Simulation summary

Formula	Symmetry	measured	Theory	Volume [Å3/atom]
MgPt5As	P4/mmm	-	r2SCAN+D3(BJ)	15.6
F (elemental fluorine)	C2/m, no. 12	-	rVV10	13.9
L12 Pt3In	Pm-3m	volume 15.86 Å³/atom (diffraction)	SG4	15.9
B$_{2}$NP	P3m1, no. 156	-	PET-OMAD-S (machine-learned potential)	8.7